We ran PET-MAD-S 1.6+D3(BJ) (machine-learned potential) on CdSnSb2 (space group I-42d) and found that its V/N is 34 A^3/atom.
We ran PET-MAD-S 1.6 (machine-learned potential) on tetragonal LiSrP (space group P4/nmm) and found that its V/N is 22 A^3/atom.
We ran GGA-PBEsol on monoclinic Pb2CdSn3Se6 (space group C2/m) and found that its V/N is 26 A^3/atom.
When IrRhCdPb (space group F-43m) is calculated with rSCAN, the V/N is 17 A^3/atom.
When AgScPbO4 (space group I-4) is calculated with MS1, the V/N is 19 A^3/atom.
We ran PET-OMat-S (machine-learned potential) on InGa2BP3Sb (space group Amm2) and found that its V/N is 22 A^3/atom.
We ran r²SCAN on MoRh6Ga (space group P4/mmm) and found that its V/N is 14 A^3/atom.
We ran GGA-PBEsol on tetragonal Y5Zn (space group P4/mmm) and found that its V/N is 28 A^3/atom.
When trigonal CsKPdC2 (space group P3m1) is calculated with rev-vdW-DF2, the V/N is 27 A^3/atom.
When cubic HfRu3B (space group Pm-3m) is calculated with MS2, the V/N is 13 A^3/atom.
We ran MS-B86bl on rock-salt TiC (space group Fm-3m) (uniaxial strain ε = +1.5% along [110]) and found that its V/N is 10 A^3/atom. When unstrained TiC (Fm-3m) is measured, the volume is 10.13 Å³/atom (diffraction).
We ran GGA-PBEsol on monoclinic Rb2KTlCl4 (space group P2/m) and found that its V/N is 33 A^3/atom.
We ran GGA-PBEsol on orthorhombic La2Ir2Ni (space group Immm) (+1.5% equibiaxial strain in (001)) and found that its V/N is 21 A^3/atom.
We ran LDA on C49 ZrSi2 (-3% equibiaxial strain in (001)) and found that its V/N is 15 A^3/atom. Experimentally, unstrained ZrSi2 (Cmcm) has a volume of 16.71 Å³/atom (diffraction).
When cubic VRuAs (space group F-43m) is calculated with MS-B86bl, the V/N is 16 A^3/atom.
We ran rev-vdW-DF2 on rhombohedral ZnGeTe2 (space group R3m) and found that its V/N is 29 A^3/atom.